| formula | symmetry | system | functional | calculated band gap [eV] | measured |
|---|---|---|---|---|---|
| ordered Rb0.5K0.5AgCl3 | P-1 | - | TASK | 0.00 | - |
| half-Heusler TiNiGe | - | - | HSE | 0.86 | - |
| Zr3Mo5 | Im-3m | - | LDA | 0.00 | - |
| LaFeSi | P4/nmm | - | r2SCAN+SOC | 0.00 | - |
| Ti2TaV3C4 | P-3m1 | - | optB88-vdW+SOC | 0.00 | - |
| antifluorite magnesium methanide | - | - | GGA-PBEsol | 0.68 | - |
| ordered Ga0.2In0.6Al0.2N | Imm2 | - | mBJ | 1.34 | - |
| TiNi2Si3 | I4/mmm | - | MS2 | 0.00 | - |
| LaSeBr | Pnma | - | HSE | 2.28 | - |
| α-PbO2-type tin(IV) oxide | Pbcn | +2.4% uniaxial deformation along [001], cell otherwise fixed | r²SCAN | 1.69 | SnO2 (Pbcn): band gap 3.74 eV (film, optical transmission) |
| ordered Si0.375Ge0.625 | R3m | (0001)-plane biaxial strain: +3%, cell clamped out of plane | B3PW91 | 1.00 | - |
| ordered Cs0.4Na0.2Li0.4Br | P1 | -1.5% uniaxial strain parallel to [100] | evGW0@r2SCAN | 7.13 | - |
| Cd3Al2O6 | R3m | - | HSE | 1.13 | - |
| Ca2LaInS4 | P2/m | (001) biaxial strain, ε = -2.4% | r²SCAN | 0.00 | - |
| WC-type molybdenum monophosphide | - | (11-20) biaxial strain, ε = +2% | HSE | 0.00 | unstrained MoP (P-6m2): band gap 0 eV (a metal, no gap) |
| C4H4Cl2 | P-1 | at a pressure of 1.5 GPa | GW (G0W0 from HSE06) | 5.19 | - |